Simulation summary

LaTi4S8 (R-3m)
functional: a learned potential, quasi-harmonic to first order, on a structure that the potential relaxed and DFT didn't
mean linear thermal expansion at 300 K by a learned potential: 9.7 10⁻⁶/K
mean linear thermal expansion from 300 to 1000 K by a learned potential: 10.5 10⁻⁶/K
mean Grüneisen parameter at 300 K by a learned potential: 1.006
thermal pressure coefficient at 300 K by a learned potential: 1.74 MPa/K
thermal expansion along a at 300 K by a learned potential: 11.7 10⁻⁶/K
thermal expansion along b at 300 K by a learned potential: 11.7 10⁻⁶/K

CaAg2SnS4 (P-42m)
functional: perturbation theory (r2SCAN)
electronic permittivity, as AMSET was given it: 5.7

CuHg2BSe4 (I-42m)
functional: HSE06
computed least direct gap: 0.81 eV

AlHf4N3 (P63/mmc)
functional: r2SCAN
plasma energy in r2SCAN: 2.99 eV
resistivity at 300 K of a square wire 8 nm wide in r2SCAN: 64.5 μΩ cm
phonon-limited resistivity at 77 K by Ziman's formula: 5.69 μΩ cm
Drude lifetime of the electrons at 300 K in r2SCAN: 11.2 fs
rise of the phonon-limited resistivity with temperature at 300 K in r2SCAN: 0.425 % per K
ratio of the highest to the lowest resistivity by direction in r2SCAN: 1.21

As2Se2S (C2/m)
functional: r2SCAN+rVV10
lattice thermal conductivity in its best direction at 300 K by the Boltzmann equation in r2SCAN: 2.76 W/(m K)

Na2Zr(OH)6 (R3)
functional: r2SCAN+rVV10
computed band gap: 5.6 eV

tin(II) bromide (Pnma)
functional: HSE06
computed band gap: 3.1 eV
measured: band gap 3.4 eV

monoclinic silver(II) oxide
functional: HSE06
computed least direct gap: 1.35 eV
computed band gap with spin-orbit coupling: 1.07 eV
density: 7.35 g/cm³
energy above competing phases: 150 meV/atom
measured: band gap 1.0 eV (lower end of a quoted experimental range), density 7.5 g/cm³ (298 K)

Mg4Te3S (P-4m2), temperature: 300, grain: 20, mass of: S, mass: 79.0
functional: Boltzmann equation in r2SCAN+rVV10, with S's mass set to 79
mean lattice thermal conductivity at 300 K by the Boltzmann equation in r2SCAN, with one element's mass changed: 8.77 W/(m K)
lattice thermal conductivity in its best direction at 300 K by the Boltzmann equation in r2SCAN, with one element's mass changed: 9.63 W/(m K)
lattice thermal conductivity in its worst direction at 300 K by the Boltzmann equation in r2SCAN, with one element's mass changed: 7.04 W/(m K)
ratio of the best direction's lattice thermal conductivity to the worst's at 300 K by the Boltzmann equation in r2SCAN, with one element's mass changed: 1.37
mean lattice thermal conductivity with one isotope of each element at 300 K by the Boltzmann equation in r2SCAN, with one element's mass changed: 9.10 W/(m K)
mean width of the phonons, as a share of their frequency, at 300 K by the Boltzmann equation in r2SCAN, with one element's mass changed: 0.88 %

SrAlSiN3(110) (Cc)
functional: r2SCAN
remark: may be polar
surface energy: 1.6 J/m2

bismuth-II(001)
functional: r2SCAN+rVV10
surface energy: 0.4 J/m2
measured: Bi (phase not stated): mean surface energy 0.55 J/m² (523 K, approximate value)

BaSiP2(001) (C2/c)
functional: r2SCAN
surface energy: 0.7 J/m2